AgMgGaSe3 [No. 122] by r2SCAN+rVV10 → enthalpy of formation -0.82 eV atom⁻¹
KCuO [Cmcm] by DFT-r2SCAN → enthalpy of formation -1.08 eV atom⁻¹
CeSiO4 [I41/amd] by DFT-HSE06 → enthalpy of formation -3.18 eV atom⁻¹; vs experiment: formation enthalpy -1972 kJ/mol (powder, 298 K, oxide melt solution calorimetry)
LiAgF2 [No. 166] by DFT-r2SCAN → enthalpy of formation -2.14 eV atom⁻¹
PdSe [No. 135] by DFT-r2SCAN → enthalpy of formation -0.39 eV atom⁻¹
Na2Fe2Ge2N [C2/m] by DFT-r2SCAN → enthalpy of formation -0.10 eV atom⁻¹
CdZn7P8Se8S16 [No. 5] by r2SCAN+D4 → enthalpy of formation -0.48 eV atom⁻¹
NaMgAs [No. 129] by r2SCAN+rVV10 → enthalpy of formation -0.78 eV atom⁻¹
DyCu4Be [No. 187] by DFT-r2SCAN → enthalpy of formation -0.17 eV atom⁻¹
CaMgS2 [No. 166] by r2SCAN+rVV10 → enthalpy of formation -2.07 eV atom⁻¹
Ca6GeO8 [Fm-3m] by DFT-HSE06 → enthalpy of formation -2.77 eV atom⁻¹
Ba24CrHf5O36 [No. 2] by DFT-r2SCAN → enthalpy of formation -3.05 eV atom⁻¹
α-Cs2MoO4 [No. 62] by DFT-r2SCAN → enthalpy of formation -2.29 eV atom⁻¹; vs experiment: formation enthalpy -1514 kJ/mol, or -2.242 eV/atom (298.15 K, solution calorimetry)
Zr48CoSi15 [No. 1] by DFT-r2SCAN → enthalpy of formation -0.56 eV atom⁻¹
GaRuO4 [No. 65] by DFT-r2SCAN → enthalpy of formation -1.45 eV atom⁻¹
PrTh31 [No. 221], no spin by DFT-r2SCAN → enthalpy of formation 0.01 eV atom⁻¹